## Hg2Mo2O7 [P-1, No. 2]
HISS results
theoretical largest gap near EF: 3.700 eV
theoretical highest occupied to lowest unoccupied eigenvalue gap: 3.700 eV

## CeSb [Fm-3m]
DFT-LDA results
remark: doubtful: it includes the strain energy of another functional's geometry
formation energy per atom: -0.92 eV per atom
observed: formation enthalpy = -253 kJ/mol (powder, 300 K, calorimetry)